Simulation summary

At the r²SCAN+rVV10 level, Pb2(BO3)Br (P321) shows a conduction-band density of states effective mass of 1.95 mₑ, a smallest principal value of the conduction-band effective mass tensor of 0.79 mₑ, a maximum directional electron effective mass of 0.95 mₑ, an energy of the next band above the CBM at the same k-point, relative to the CBM of 1.46 eV, a valence-band DOS effective mass of 4.04 mₑ and a lowest hole effective mass in any crystal direction of 1.08 mₑ.

According to GW (G₀W₀@r²SCAN), BPSe<sub>2</sub>S<sub>2</sub> (No. 5) has a calculated electronic band gap of 3.11 eV.

At the rev-vdW-DF2 level, K<sub>2</sub>CuRhCl<sub>6</sub> (No. 12) shows a net spin moment of 0.00 μB per atom.

At the PET-MAD corrected by r²SCAN+U, by classical dynamics level, Sr2CoTaO6 (Fm-3m) (element: O, temperature: 1200, vacancies: 2) (remark: an upper limit) shows a log10 of the O tracer diffusion coefficient (or its upper bound) at 1200 K with 2% O vacancies, from MD with a DFT-corrected potential of -7.22 cm²/s and a log₁₀ of the 1200 K O ionic conductivity σ (O vacancy fraction 2%, may be an upper limit) of -1.75 log₁₀ of S/cm.

At the HSE06, with the vacuum from r²SCAN+rVV10 level, PdO<sub>2</sub>(0001) surface (No. 164) shows an IP (HSE06) of 8.78 eV and an EA (HSE06) of 6.35 eV.

At the HSE06+D3 level, CdInAlTe<sub>4</sub> (No. 82) shows a ΔE<sub>f</sub> of -0.47 eV atom⁻¹.

At the DFT-r2SCAN level, the (21-30) surface of Au5Sn (P-62m) shows a surface energy per unit area of 0.63 J/m^2.

At the DFT-r2SCAN level, KCu<sub>3</sub>Se<sub>2</sub> (No. 160) shows a net spin moment of 0.00 μB per atom.

According to DFT-r2SCAN, W<sub>3</sub>B (No. 63) (no spin) has a mean atomic volume of 13.2 Å3/atom.

According to DFT-r2SCAN, BaPt<sub>2</sub>As<sub>2</sub>(100) surface (No. 129) has a surface energy per unit area of 0.58 J/m^2.

At the r²SCAN+rVV10 level, Rb2CaMgCl6 (I4/m) shows a ρ of 2.77 g/cm3, a ΔE vs. competing phases of 2 meV atom⁻¹ and a cohesive energy E<sub>c</sub> of 3.81 eV atom⁻¹.

According to DFT-r2SCAN, UCoGe<sub>3</sub> (No. 107) has a largest atom-resolved magnetic moment of 2.45 Bohr magnetons, a magnetic polarization J of 0.00 T, a magnitude of the spin polarisation P at the Fermi energy of 0.0 % and a FM stabilisation energy against the most favourable competing order of -16 meV per magnetic atom.

According to r²SCAN+rVV10, Ni<sub>3</sub>Ag<sub>4</sub>Ge(0001) surface (No. 147) (no spin) has a work function φ of 4.57 eV.

At the DFT-r2SCAN level, CuGaCl<sub>4</sub> (No. 16) shows a mean atomic volume of 42.4 Å3/atom. Measurements on CuGaCl4 (P-42c) find a volume of 24.90 Å³/atom (288 K, diffraction).

According to r²SCAN+rVV10, LuAgTe2 (R3m) has a net spin moment of 0.00 μB per atom.

At the DFT-r2SCAN level, KLiO (No. 64) shows a calculated electronic band gap of 3.25 eV.

According to r²SCAN+rVV10, BeInF<sub>3</sub> (No. 62) has a mean atomic volume of 14.5 Å3/atom.

At the r²SCAN with spin-orbit coupling level, Ba2GaSbO6 (Fm-3m) shows a spin-orbit split-off energy Δ<sub>SO</sub> (r2SCAN) of 0.018 eV, a VBM spin splitting (r2SCAN) of 0.000 meV, a valence-band-edge Rashba constant calculated with r²SCAN of 0.00 eV Å, a r2SCAN spin splitting at the conduction band minimum of 0.000 meV and an α<sub>R</sub> (CBM, r2SCAN) of 0.00 eV Å.

At the DFT-HSE06 level, AsClF4 (P1) shows a calculated min. direct gap of 5.56 eV.

At the r²SCAN+rVV10 level, ThIr<sub>3</sub>Ge<sub>2</sub> (No. 191) shows a ρ of 15.23 g/cm3, a ΔE vs. competing phases of 57 meV atom⁻¹, a cohesive energy E<sub>c</sub> of 6.90 eV atom⁻¹ and an electronic DOS g(E<sub>F</sub>) of 0.29 per eV per atom.

At the DFT-r2SCAN level, ScMg2 (P-3m1) shows a mean atomic volume of 23.6 Å3/atom.

At the the learned potential PET-MAD, at its own relaxed structure and not DFT's level, La<sub>2</sub>ThC<sub>2</sub> (No. 164) shows a mean atomic volume of the MLFF-optimized structure of 23.55 Å3/atom, a formation energy ΔE<sub>f</sub> with structures relaxed and evaluated by a machine-learned interatomic potential of -0.299 eV atom⁻¹ and a MLIP energy above competing phases (MLIP-relaxed structures) of 14 meV atom⁻¹.

According to DFT-r2SCAN, LiAlO<sub>2</sub> (No. 186) has a mean atomic volume of 8.1 Å3/atom. In experiments on LiAlO2 (P41212), the volume is 10.43 Å³/atom (345 K, diffraction).

At the PBE0 level, Li2GeO3 (C2/m) shows a mean atomic volume of 8.3 Å3/atom. Measurements on Li2GeO3 (Cmc21) find a volume of 10.66 Å³/atom (diffraction).